Calculated properties

We ran PBEsol on the (100) surface of MgZn2O3 [Cmc21] (4.9 Å film) and found that its electron affinity χ is 4.11 eV. When a sheet of 2H-WSSe [P63mc] (3 layers) is calculated with rev-vdW-DF2 (remark: doubtful), the electron affinity χ is 3.44 eV. When a two-dimensional (2D) nanosheet of PtPdS4 [P2/m, no. 10] (1L) is calculated with rev-vdW-DF2, the electron affinity χ is 5.40 eV. When the (110) surface of Pb2SSe [P4mm] (15.3 Å film) is calculated with r²SCAN, the electron affinity χ is 3.54 eV. When the BaBiO2Cl (100) surface [Cmcm, no. 63] (d_slab = 11.6 Å) is calculated with r²SCAN, the electron affinity χ is 3.95 eV. We ran HSEsol on a two-dimensional (2D) nanosheet of platinum disulfide [P-3m1, no. 164] (1L) and found that its electron affinity χ is 4.38 eV. When the CdZrCSe (11-20) surface [P3m1, no. 156] (d_slab = 4.0 Å) is calculated with r²SCAN, the electron affinity χ is 2.78 eV. We ran rev-vdW-DF2 on a two-dimensional (2D) nanosheet of WMoS3Te [Pm, no. 6] (number of layers: 2) (remark: doubtful) and found that its electron affinity χ is 5.41 eV. When the (010) surface of HfZrO4 [P21/m] (7.1 Å film) is calculated with PBE0@PBE, the electron affinity χ is 1.09 eV. We ran PBE on the InGaAsSb (100) surface [Pmm2, no. 25] (d_slab = 10.9 Å) and found that its electron affinity χ is 4.12 eV. We ran SCAN on the CsCrS2 (11-20) surface [R-3m, no. 166] (d_slab = 7.3 Å) and found that its electron affinity χ is 2.37 eV. We ran AM05 on the (11-20) surface of In2Ga2AlAs5 [R3m] (4.1 Å film) and found that its electron affinity χ is 3.42 eV. We ran PBE on the (11-20) surface of ferroelectric LiTaO3 [R3c] (10.3 Å film) and found that its electron affinity χ is 3.27 eV. When the magnesium metasilicate (100) surface [C2/m, no. 12] (d_slab = 18.8 Å) is calculated with PBE, the electron affinity χ is 3.26 eV. When a two-dimensional (2D) nanosheet of β-tellurium dioxide (number of layers: 2) is calculated with HSE06@PBE, the electron affinity χ is 3.24 eV. We ran PBEsol on the Hg3STe2 (11-20) surface [P3m1, no. 156] (d_slab = 6.7 Å) and found that its electron affinity χ is 4.38 eV. Experiment gives SnS2 (P-3m1) an electron affinity of 4.16 eV (single crystal, 300 K, slight surface contamination, possible band bending, XPS and IPES). We ran PBEsol+D3(BJ) on a two-dimensional (2D) nanosheet of 4H-tin disulfide (number of layers: 3) (remark: doubtful) and found that its electron affinity χ is 5.28 eV. In experiments on AlSb (zincblende, F-43m), the electron affinity is 3.64 eV (300 K). We ran PBE on the wurtzite aluminum antimonide (11-20) surface (d_slab = 4.4 Å) and found that its electron affinity χ is 3.78 eV. When a two-dimensional (2D) nanosheet of MoSeTe [Pmn21, no. 31] (1L) is calculated with r²SCAN (remark: doubtful), the electron affinity χ is 4.92 eV. When a two-dimensional (2D) nanosheet of BiSbTe3 [P21/m, no. 11] (number of layers: 2) is calculated with r2SCAN+D3(BJ), the electron affinity χ is 4.31 eV. We ran PBEsol on the Al2InGa3Sb6 (010) surface [Cm, no. 8] (d_slab = 19.7 Å) and found that its electron affinity χ is 4.11 eV. When a two-dimensional (2D) nanosheet of ordered W0.5Mo0.5Te2 [Cm, no. 8] (number of layers: 4) is calculated with r²SCAN (remark: doubtful), the electron affinity χ is 3.96 eV. We ran HSE06@PBE on the Mg3Cd3S3Te2Se (10-10) surface [P31m, no. 157] (d_slab = 19.5 Å) and found that its electron affinity χ is 4.15 eV. We ran PBE on the ordered Sn0.5Si0.5O2 (010) surface [Cmmm, no. 65] (d_slab = 6.5 Å) and found that its electron affinity χ is 5.93 eV. In experiments on WS2 (R3m), the electron affinity is 3.62 eV (film, 1 layer, inverse photoemission with UPS). When a two-dimensional (2D) nanosheet of tungstenite (tungsten disulfide) [P63/mmc, no. 194] (number of layers: 3) is calculated with HSE06@PBE, the electron affinity χ is 3.67 eV. When a two-dimensional (2D) nanosheet of ordered InSe0.5S0.5 [P-3m1, no. 164] (1L) is calculated with PBEsol+D3(BJ) (remark: doubtful), the electron affinity χ is 4.62 eV. When the RuIn3 (001) surface [P42/mnm, no. 136] (d_slab = 3.6 Å) is calculated with PBE, the electron affinity χ is 4.03 eV. When a (110) film of CdSe (about 9 Å thick, with S for the outermost Se) is calculated with PBE, the electron affinity χ is 4.51 eV. Experimentally, SiO2 (phase not stated) has an electron affinity of 0.9 eV. When the (100) surface of alpha-cristobalite SiO2 [P41212] (5.0 Å film) is calculated with PBE0@PBE, the electron affinity χ is 1.80 eV. We ran HSE06 on the ordered Mg0.5Zn0.5O (11-20) surface [R-3m, no. 166] (d_slab = 4.6 Å) and found that its electron affinity χ is 3.65 eV. When the germanium dioxide (100) surface [P43212, no. 96] (d_slab = 10.0 Å) is calculated with PBEsol, the electron affinity χ is 5.24 eV. We ran vdW-DF2 on a two-dimensional (2D) nanosheet of boron arsenide [P-6m2, no. 187] (number of layers: 2) (remark: doubtful) and found that its electron affinity χ is 4.38 eV.